monoclinic Rb2AgInI4 [P2/m] | DFT (PBEsol) | shear modulus (Hill average) 5.59 GPa | Young's modulus (Hill average) 14.81 GPa | Poisson's ratio (Hill average) 0.324 | longitudinal speed of sound in a polycrystal 2.152 km/s | transverse speed of sound in a polycrystal 1.098 km/s
Al3GaO6 [Cm] | DFT (r2SCAN) | mean distance from Ga to its 4 nearest neighbours 1.956 Å | mean distance from Al to its 4 nearest neighbours 1.811 Å
AgBSeS [Cc] | PBEsol0 | computed band gap 3.17 eV
rhombohedral Ti2SnN [R3m] | PBEsol+DMFT | largest lasting moment of a d shell in the paramagnet 0.132 μB | largest instantaneous moment of a d shell 1.575 μB | mass enhancement of the quasiparticles 1.193
SiGe [Pmma] | CHGNet 0.3.0 (machine-learned potential) | volume 22.0 Å³/atom
Pb2SnS3 [Immm], +1.5% biaxial strain in the (010) plane | BLYP | energy relative to the unstrained cell 4.299 meV/atom | mean in-plane stress, positive in tension 1.601 GPa
monoclinic OsHBr6 [C2/m], external pressure of 8 GPa | TASK | net magnetic moment 0.00 μB/atom
orthorhombic ordered Ga0.5Al0.5As [Pmn2_1] | hybrid DFT (HSE06) | computed band gap 1.84 eV
hexagonal PtAg5 [P-62m] | DFT (PBEsol) | resistivity times mean free path, ρλ (in the basal plane) 10.08 10⁻¹⁶ Ω m² | resistivity times mean free path, ρλ (along c) 10.93 10⁻¹⁶ Ω m² | Poisson's ratio (Hill average) 0.367 | longitudinal speed of sound in a polycrystal 3.945 km/s | transverse speed of sound in a polycrystal 1.808 km/s | elastic Debye temperature 239.2 K
monoclinic Ag3NbS2TeSe [Cm], +1% (001) biaxial strain | DFT (r2SCAN) (remark: without LO-TO splitting) | highest zone-center phonon frequency 393 cm-1
trigonal ScZr2N3 [P-3m1], in the YZr2N3 lattice | hybrid DFT (HSE06) | computed band gap 0.00 eV
orthorhombic PbSi4C [Imm2], -3.6% uniaxial deformation along [010] | HISS | computed band gap 0.00 eV
Cu2MnSiSe4 [I-42m], on the lattice of Cu2CdSiSe4 | LC-ωPBE | lowest optical phonon at the zone centre (negative if imaginary) 62.76 cm⁻¹
rhombohedral In3Ga2P4Sb [R3m], +0.8% (0001) biaxial strain | hybrid DFT (HSE06) | computed band gap 0.00 eV
CsYSnCl6 [P312], -1.5% biaxial strain in the (0001) plane | DD-RSH-CAM | computed smallest direct gap 6.577 eV
V2Se [P4/nmm], on the lattice of Ta2Se | r2SCAN+rVV10 | density of states within about 0.2 eV of the Fermi level 0.872 states/eV per atom
low-cristobalite AlPO4 [C222_1] | r2SCAN+D3(BJ)-ATM | mean electronic relative permittivity 2.203 | long-wavelength refractive index (mean over directions) 1.484; vs experiment: AlPO4 (P3221): electronic permittivity = 2.32 (in the basal plane, optical value quoted from Weber's handbook); AlPO4 (berlinite, P3121): refractive index = 1.524 (at 589 nm)
tetragonal CaPdAlSi2 [I-4m2], +2.4% (100) biaxial strain | optB88-vdW | computed band gap 0.00 eV
orthorhombic ZrZn5 [Cmmm] | DFT (PBEsol) | volume 15.3 Å³/atom
orthorhombic YHfB4 [Immm] | DFT (r2SCAN) | volume 10.9 Å³/atom
rhombohedral Pd2CuSn4 [R-3m], -1.6% (10-10) biaxial strain | HSE12 | volume 20.4 Å³/atom
AlB5N6 [P3m1] | GFN1-xTB (tight binding) | computed smallest direct gap 0.879 eV
rhombohedral TiNb2Si2C5 [R3m], in the HfNb2Si2C5 lattice | DFT (LDA) | density of states within about 0.2 eV of the Fermi level 0.424 states/eV per atom
tetragonal Ta3AgAu [I4mm] | DFT (LDA) (remark: doubtful: it includes the strain energy of another functional's geometry) | energy of mixing from Ta3Au2 and Ta3Ag2 in the I4/mmm structure -7.448 meV/atom